{"formula": "γ-indium(III) selenide", "sg": "P6_1, #169", "xc": "HSE06", "volume [Å³/atom]": 30.2, "lab value": "volume 28.22 Å³/atom (diffraction)"}
{"formula": "Y30Zr6N36Cl", "sg": "P1, #1", "case": "non-spin-polarized", "xc": "r2SCAN", "volume [Å³/atom]": 14.3}
{"formula": "PdSiSe3", "sg": "C2/m, #12", "xc": "r2SCAN", "theoretical minimum direct energy gap [eV]": 0.71}
{"formula": "Cu8InSn3S12 (copper indium tin sulfide)", "sg": "P1, #1", "case": "(111) surface", "xc": "r2SCAN", "specific surface energy [J m-2]": 0.43}
{"formula": "Ca-Y compound CaY3", "sg": "P-6m2, #187", "xc": "r2SCAN+rVV10", "remark": "the magnetic order is undecided", "largest atom-resolved magnetic moment [Bohr magnetons]": 0.33, "μ_0M_s [T]": 0.02, "abs(P(EF)) [%]": 21, "energy change from FM to the most stable non-FM ordering [meV per magnetic atom]": -8}
{"formula": "Zr4Mo7O28(SO4)", "sg": "P1, #1", "xc": "r2SCANh", "formation energy per atom [eV/atom]": -2.42}
{"formula": "Hg15Cd16RhO16Se16", "sg": "P1, #1", "xc": "r2SCAN", "bulk modulus K [GPa]": 57}
{"formula": "Zr-Rh compound ZrRh7", "sg": "Fm-3m, #225", "xc": "r2SCAN", "formation energy per atom [eV/atom]": -0.37}